Compound; Space group; Case; Theory; Remark; Result; experiment
Cd1 Cl3 I1 Sr1; R3m; -; optB88-vdW; -; "elastic stiffness coefficient c13 15.09 GPa; elastic stiffness coefficient c33 21.81 GPa; elastic stiffness coefficient c44 7.21 GPa; VRH Poisson's ratio 0.351; polycrystalline longitudinal sound velocity 2.800 km s⁻¹; transverse wave speed cT in a polycrystalline solid 1.341 km s⁻¹"; -
Al2AsSb; Pmn21; on the lattice of Ga2AsSb; HISS+SOC; -; computed electronic band gap 1.6 eV; -
Ga2 Zr1; P6/mmm; -; BEEF-vdW; -; formation energy -0.4 eV/atom; -
Ge4 Ni1 Pt3 Zr4; R3m; -; PET-OMat-S (machine-learned potential); -; volume 19 Å³/atom; -
Au1 Ba1 Cd2 Zn1; I4mm; on the lattice of BaMg2AuZn; rev-vdW-DF2; -; D(E) averaged from about 0.2 eV below to about 0.2 eV above EF 0.601 states/eV per atom; -
Co4 Fe3 Ge1; P4/mmm; -; PBEsol; without LO-TO splitting; highest optical phonon frequency at Γ 302 cm⁻¹; -
Mo5 Ta1; P2/m; -1% uniaxial strain along [100]; PBEsol; doubtful: it relaxed to a cell whose proportions differ from the given one's by over 8%; "D(E) averaged from about 0.2 eV below to about 0.2 eV above EF 0.500 states/eV per atom; E_strained − E_unstrained 1.459 meV per atom; uniaxial tensile stress (negative in compression) -3.075 GPa"; -
Pb3 S2 Se1; P-3m1; -; PET-MAD-S 1.6 (machine-learned potential); -; "G_Hill 25.57 GPa; E_VRH 66.13 GPa; elastic stiffness coefficient c11 86.37 GPa; elastic stiffness coefficient c12 30.92 GPa; elastic stiffness coefficient c13 43.10 GPa; elastic stiffness coefficient c33 72.70 GPa"; -
Ge2 Sn1 Te2 Ti1; P4mm; -; LDA; -; D(E) averaged from about 0.2 eV below to about 0.2 eV above EF 0.436 states/eV per atom; -
hexagonal diamond Si; P63/mmc; +2% biaxial strain in the (11-20) plane; SCC-DFTB (tight binding); -; computed electronic band gap 0.8 eV; unstrained Si (4-layer polytype, P63/mmc): band gap = 1.2 eV (optical transmission)
Ag1 Ba1 H6 Ir1; F-43m; -; PBEsol+D3(BJ)-ATM; -; CBM effective mass 0.60 m_0; -
K3 O1 Rb3 S2; Fmm2; -; r2SCAN+D3(BJ)-ATM; -; volume 28 Å³/atom; -
Cs1 Ge1 P1; P3m1; -; GW (G0W0@HSE06); -; computed electronic band gap 0.9 eV; -
Ni1 V5; P2/m; -; PBEsol; "doubtful: it relaxed to a cell whose proportions differ from the given one's by over 8%; without LO-TO splitting"; highest optical phonon frequency at Γ 305 cm⁻¹; -
Ta3 W2; I4/mmm; -; r2SCAN-L; -; volume 17 Å³/atom; -
ScOBr; P4/nmm; -; r²SCAN; -; "softest optical mode frequency at q = 0 (negative if unstable) 43.10 cm⁻¹; direction-averaged optical dielectric constant 4.259; polarization-averaged long-wavelength refractive index 2.064; optical birefringence (extraordinary minus ordinary) -0.286"; -
Ti3Pt2Si; P4/mmm; -; HSEsol; -; "elastic stiffness coefficient c33 359.2 GPa; elastic stiffness coefficient c44 105.1 GPa; VRH Poisson's ratio 0.321; polycrystalline longitudinal sound velocity 5.446 km s⁻¹; transverse wave speed cT in a polycrystalline solid 2.799 km s⁻¹; ΘD (elastic) 382.9 K"; -
C4 Si3 Ti1; P3m1; -; PBEsol; -; "softest optical mode frequency at q = 0 (negative if unstable) 106.5 cm⁻¹; direction-averaged optical dielectric constant 10.22; κl,avg (300 K) 131.7 W/mK; in-plane (⊥ c) lattice thermal conductivity at 300 K 172.1 W/mK; κL,c(300 K) 51.03 W/mK; direction-averaged lattice contribution to the thermal conductivity at 300 K with every element isotopically pure 149.1 W/mK"; -
alpha-nitrogen; Pa-3; -; r2SCAN+D3(BJ); -; total energy with respect to the Immm structure -4.77 meV per atom; -
Li2 Na1 S4 Ta1; P-42m; +4.5% biaxial strain in the (001) plane, other dimensions held; HSE06; -; computed smallest valence-to-conduction band gap at the same k-point 4.377 eV; -
strontium telluride (SrTe); P63/mmc; -; PBEsol; without LO-TO splitting; highest optical phonon frequency at Γ 164 cm⁻¹; -
Mo1 V5; P-3m1; +1.2% biaxial strain in the (0001) plane; r²SCAN; -; "a 4.303 Å; lattice constant c 5.109 Å; mass per unit volume 7.106 g cm⁻³; average nearest-neighbour interatomic distance 2.512 Å; distance from vanadium to the closest atom in its first coordination shell 2.491 Å; longest V bond length in the first coordination shell 3.052 Å"; -
ordered Ba0.25Ca0.75Se; P4/mmm; at 2 GPa; DSH; -; computed electronic band gap 3.5 eV; -
SnCdSeTe; P4mm; -; PBEsol; -; compression modulus 46 GPa; -
Cu1 Ga1 Mg4; I422; +1.5% biaxial strain in the (100) plane; r²SCAN; -; volume 19 Å³/atom; -
ordered ScAl0.5Ga0.5; P4/mmm; -; PET-OMAD-S (machine-learned potential); -; "G_Hill 40.06 GPa; E_VRH 102.5 GPa; elastic stiffness coefficient c11 164.2 GPa; elastic stiffness coefficient c12 -1.23 GPa; elastic stiffness coefficient c13 69.00 GPa; elastic stiffness coefficient c33 96.09 GPa"; -
NbWIr2; Pmmm; -; PBEsol; -; room-temperature resistivity 10 μΩ cm; -
Ag2HgCl3I; P1; -; r²SCAN; -; formation energy -0.6 eV/atom; -
WCo2; Cmcm; -; HSE06; without LO-TO splitting; highest optical phonon frequency at Γ 283 cm⁻¹; -
Fr2 I6 In1 La1; Fm-3m; -; PBEsol; doubtful; CBM effective mass 1.78 m_0; -
As2 Ca1 P2 Pd2; Immm; -; HSE06; doubtful: the cell and its end members may not have kept one structure; energy of mixing ΔE_mix (reference states: CaPd2P4 and CaPd2As4, both in space group I4/mmm) 29.14 meV per atom; -
Cu1 Pt3; I4/mmm; -; EAM (force field); -; volume 14 Å³/atom; -